K3Al4(PO4)2F9 (P21/m): theory against experiment

Volume: experiment: 12.53 Å³/atom (293 K, diffraction) | calculated: r2SCAN 12.56 Å³/atom